First-principles data

Hf2GaC (space group R3m, no. 160), at p = 2 GPa
functional: WC
⟨vF⟩: 5.828 10⁵ m/s

γ-CuTi-type TiAg, +0.8% axial strain in the [110] direction
functional: LDA
remark: doubtful
⟨vF⟩: 3.503 10⁵ m/s

CaNi2Al (space group P4/mmm)
functional: LDA
remark: doubtful
⟨vF⟩: 4.114 10⁵ m/s

NbAu2 (space group P6/mmm, no. 191), (11-20) biaxial strain, ε∥ = -4.5%, ε⊥ = 0
functional: HSE06
remark: doubtful
⟨vF⟩: 9.356 10⁵ m/s

CaIn2Bi (space group P4/mmm)
functional: sX-LDA
remark: doubtful
⟨vF⟩: 7.762 10⁵ m/s

CoFe (space group R-3m)
functional: PBEsol
⟨vF⟩: 2.620 10⁵ m/s
maximum local spin moment: 2.278 μ_B
relative energy E_rel (reference: C2/m structure): -11.81 meV per atom
experiment: Fe0.5Co0.5 (alloy): ordered moment = 2.9 μB (for Fe, neutron diffraction)

HfWCSi (space group R3m, no. 160), at p = 10 GPa
functional: LDA
⟨vF⟩: 3.612 10⁵ m/s

Ti3Sn (space group Pm-3m, no. 221)
functional: r2SCAN+SOC
remark: doubtful
⟨vF⟩: 1.861 10⁵ m/s

Si (space group I4/mmm, no. 139)
functional: MN15-L
remark: doubtful
⟨vF⟩: 17.89 10⁵ m/s

FeIrCuZn (space group F-43m, no. 216)
functional: r2SCAN
⟨vF⟩: 4.206 10⁵ m/s
spin polarisation in the vicinity of the Fermi level: -48.91 %
maximum local spin moment: 3.143 μ_B

L12-ordered Fe3Pt, -0.5% biaxial strain parallel to (111)
functional: r2SCAN
⟨vF⟩: 3.005 10⁵ m/s
spin polarisation in the vicinity of the Fermi level: -78.22 %
maximum local spin moment: 3.052 μ_B
strain-induced change in total energy: 0.002 meV per atom
average in-plane stress (σxx + σyy)/2 (tensile > 0): 0.496 GPa
experiment: unstrained Fe3Pt (Pm-3m): ordered moment = 2.7 μB (for Fe)

V2Cu (space group Fmmm, no. 69), +2.4% biaxial strain parallel to (001)
functional: HSE06
⟨vF⟩: 4.731 10⁵ m/s

MgLi3 (space group Pm-3m), on the lattice of MgGa3
functional: LDA
remark: doubtful
⟨vF⟩: 7.576 10⁵ m/s

Ir2PtNi (space group I-4m2, no. 119)
functional: PBEsol
⟨vF⟩: 3.449 10⁵ m/s

InMo (space group P4/nmm)
functional: PBEsol
remark: doubtful
⟨vF⟩: 4.876 10⁵ m/s

Ba2CoAu (space group R3m, no. 160)
functional: LDA
remark: doubtful
⟨vF⟩: 2.003 10⁵ m/s

L12 TiCo3 (space group Pm-3m, no. 221), +0.75% axial strain in the [111] direction
functional: PBEsol
⟨vF⟩: 2.299 10⁵ m/s
maximum local spin moment: 0.986 μ_B
strain-induced change in total energy: 0.483 meV per atom
σ (uniaxial, tension positive): 2.317 GPa

delta-NbN, at the lattice parameters of HfN
functional: MS-B86bl
⟨vF⟩: 8.314 10⁵ m/s

tetragonal TiRh, +1.5% axial strain in the [001] direction
functional: TM
⟨vF⟩: 3.518 10⁵ m/s
strain-induced change in total energy: 1.340 meV per atom
σ (uniaxial, tension positive): 2.379 GPa

ScBi (space group Pm-3m, no. 221)
functional: SCAN
remark: doubtful
⟨vF⟩: 3.138 10⁵ m/s

ZrZnPbAl (space group Pmmm), -1.6% biaxial strain in the (001) plane
functional: GAM
remark: doubtful
⟨vF⟩: 5.851 10⁵ m/s

AgCu (space group P4/mmm, no. 123), uniaxial [100] strain of +2%, laterally clamped
functional: BEEF-vdW
remark: doubtful
⟨vF⟩: 11.68 10⁵ m/s

Cu3Au-type TiPt3, +0.5% axial strain in the [001] direction
functional: LDA
⟨vF⟩: 2.339 10⁵ m/s

Sr2CoGe (space group R3m, no. 160), at the lattice parameters of Sr2IrGe
functional: r2SCAN
remark: doubtful
⟨vF⟩: 2.875 10⁵ m/s

NiZn3 (space group I4/mmm), on the lattice of NiAu3
functional: PBEsol
⟨vF⟩: 7.540 10⁵ m/s
maximum local spin moment: 0.000 μ_B

InAs (space group P-6m2, no. 187)
functional: HSE06
remark: doubtful
⟨vF⟩: 11.96 10⁵ m/s

HfN (space group P63/mmc, no. 194)
functional: GW (G₀W₀@PBE)
remark: doubtful
⟨vF⟩: 7.110 10⁵ m/s

L10 AuCu (space group P4/mmm), +1.6% uniaxial strain along [110]
functional: WC
remark: doubtful
⟨vF⟩: 9.719 10⁵ m/s

RuPd3 (space group Pm-3m, no. 221)
functional: TM
remark: doubtful
⟨vF⟩: 3.326 10⁵ m/s

YPt3 (space group Pm-3m, no. 221), at the lattice parameters of YSn3
functional: rev-vdW-DF2
remark: doubtful
⟨vF⟩: 2.777 10⁵ m/s

α-Ta2C (space group P-3m1), -3% biaxial strain in the (10-10) plane
functional: LDA
remark: doubtful
⟨vF⟩: 3.896 10⁵ m/s

WO2 (space group Fm-3m, no. 225)
functional: r2SCAN+rVV10
⟨vF⟩: 1.997 10⁵ m/s